Computed values

pyrochlore Y₂Ti₂O₇ | vdW-DF-cx | E_form: -3.5 eV/atom [measured: formation enthalpy = -3870 kJ/mol (powder, 298.15 K, oxide melt solution calorimetry)]